BaSrMgTeO6 in F-43m / r2SCAN / net spin moment: 0.00 μ_B/atom
Ta2Ga5 in P4/mbm, tetragonal / r2SCAN / net spin moment: 0.00 μ_B/atom
ErMoB4 in Pbam, orthorhombic / r2SCAN (remark: 4f moments left out) / net spin moment: 0.00 μ_B/atom
MnN in F-43m, cubic / r2SCAN / net spin moment: 0.00 μ_B/atom
LiLaRh2As2 in P-3m1 / r2SCAN / net spin moment: 0.00 μ_B/atom
RbK2(CO3)F in C2, monoclinic / r2SCAN / net spin moment: 0.00 μ_B/atom
CaPb2Sb2 in R-3m, rhombohedral / r²SCAN+rVV10 / net spin moment: 0.00 μ_B/atom
CaCuF4 in I4/mcm / r²SCAN+U+rVV10 / net spin moment: 0.00 μ_B/atom
Sr2NiRh2 in Cmce, orthorhombic / PBEsol (remark: the magnetic order is undecided) / net spin moment: 0.16 μ_B/atom
DyMn6Sn6 in P6/mmm, hexagonal / r2SCAN (remark: 4f moments left out; the magnetic order is undecided) / net spin moment: 0.00 μ_B/atom; vs experiment: saturation moment per atom = 0.2385 μB (4.2 K, high-field free-powder magnetisation)
σ-Ta2Al in P4_2/mnm, tetragonal / r2SCAN / net spin moment: 0.00 μ_B/atom
Y2Mo3Si4 in P2_1/c, monoclinic / r2SCAN / net spin moment: 0.00 μ_B/atom
Sr3Al2P4 in C2/c / r2SCAN / net spin moment: 0.00 μ_B/atom
LiMnH3 in Pmmn, orthorhombic / r2SCAN (remark: the magnetic order is undecided) / net spin moment: 0.60 μ_B/atom
ScMgIn in P-62m, hexagonal / r2SCAN / net spin moment: 0.00 μ_B/atom
Y3CuGeSe7 in P63 / r2SCAN / net spin moment: 0.00 μ_B/atom
AgRhS2 in P21/m / r2SCAN / net spin moment: 0.00 μ_B/atom
Fe13Ir3 in P4/mmm, tetragonal / r2SCAN / net spin moment: 2.42 μ_B/atom
Ni12Pt3Al in P4/mmm / r2SCAN / net spin moment: 0.57 μ_B/atom
stannite Cu2ZnSiS4 in I-42m / r2SCAN / net spin moment: 0.00 μ_B/atom
TlFe(BO3)2 in R-3, rhombohedral / r2SCAN / net spin moment: 0.00 μ_B/atom
rock-salt CaO in Fm-3m / HSE06 / net spin moment: 0.00 μ_B/atom
alpha-Li3VF6 / r²SCAN+U (remark: the magnetic order is undecided) / net spin moment: 0.20 μ_B/atom
Mg2SnN in P6_3/mmc, hexagonal / r2SCAN / net spin moment: 0.00 μ_B/atom